Computed values

Task: estimate the PBE+D3 result for monoclinic STe2Zn3 in Cm (+3% isotropic strain within the (010) plane).
Answer: calculated band gap 0.49 eV

In experiments on S2W (2H, P63/mmc), the band gap is 1.35 eV.
Q: What does GFN1-xTB (tight binding) give for 1T-S2W?
A: The calculated band gap is 0.00 eV.

Task: estimate the GGA-PBE result for Cd2Zn2S3Se in P3m1 (+3% biaxial strain in the (0001) plane).
Answer: calculated band gap 0.95 eV

Task: estimate the GGA-PBEsol result for tetragonal Mg2N4SiSn in I-4 (-1% isotropic strain within the (001) plane).
Answer: calculated band gap 2.15 eV

Experiment gives unstrained NZr (NaCl type, Fm-3m) a band gap of 0 eV (a metal, no gap).
Task: estimate the r²SCAN result for hexagonal NZr in P63/mmc (uniaxial strain ε = +1% along [0001]).
Answer: calculated band gap 0.00 eV

Q: What does optB88-vdW give for orthorhombic S5SeSn6 in Amm2 (2 GPa)?
A: The calculated band gap is 0.22 eV.

Q: What does GGA-PBEsol give for rhombohedral Cd2S4SeZn3 in R3m?
A: The calculated band gap is 0.72 eV.

Q: What does DFT-LDA give for monoclinic AlGa6InN8 in Pm (-0.5% isotropic strain within the (010) plane)?
A: The calculated band gap is 1.57 eV.

Task: estimate the B3LYP result for monoclinic Pb2STe in Pm.
Answer: calculated band gap 1.40 eV

Q: What does GGA-PBE give for Na2H2OSe in Pm?
A: The calculated band gap is 2.42 eV.

When AlP (F-43m) is measured, the band gap is 2.41 eV (zincblende, 300 K, indirect).
Q: What does B3PW91 give for B3 AlP?
A: The calculated band gap is 2.84 eV.

Q: What does DFT-LDA give for PbCd2S3 in Imm2?
A: The calculated band gap is 1.65 eV.

Task: estimate the HSE06@PBE result for YBiSbO4Br in I4/mmm (+0.75% biaxial strain in the (001) plane).
Answer: calculated band gap 1.75 eV

Task: estimate the SCAN result for TaMoRu3Co3 in P4mm.
Answer: calculated band gap 0.00 eV

Q: What does GGA-PBEsol give for cubic MoTi in Pm-3m?
A: The calculated band gap is 0.00 eV.

Experiment gives unstrained B6P (R-3m) a band gap of 3.3 eV (300 K, indirect).
Task: estimate the HSE06@PBE result for B6P in R-3m (-2% biaxial strain in the (10-10) plane) (remark: doubtful: the step to a band edge, which was taken from another method's bands, may not hold here).
Answer: calculated band gap 3.37 eV

Q: What does HSE06@PBE give for monoclinic AlGa4InP6 in Cm (+1% isotropic strain within the (100) plane)?
A: The calculated band gap is 2.05 eV.

Q: What does GLLB-SC give for TaVO5 in P2/m (at 10 GPa)?
A: The calculated band gap is 2.47 eV.

Task: estimate the DFT-LDA result for Mg3ZnO4 in Pm-3m.
Answer: calculated band gap 2.46 eV

Task: estimate the RPBE+D3 result for rhombohedral BiSb3SeTe5 in R3m (remark: doubtful: the gap is so narrow that the bands may be crossed or inverted).
Answer: calculated band gap 0.12 eV

In experiments on Ba0.5Sr0.5TiO3 (alloy, Pm-3m), the optical gap is 3.96 eV (film).
Task: estimate the r2SCANh result for rhombohedral BaO6SrTi2 in R3m (-2% isotropic strain within the (0001) plane).
Answer: calculated band gap 3.20 eV

Task: estimate the DFT-LDA result for orthorhombic FeMnNiPt in Pmmm.
Answer: calculated band gap 0.00 eV

Task: estimate the GGA-PBE result for rhombohedral CrO3Sc in R3c (AFM stacking of FM (0001) layers).
Answer: calculated band gap 1.63 eV

Task: estimate the HSE06@PBE result for a two-dimensional (2D) nanosheet of As2S3.
Answer: calculated band gap 2.85 eV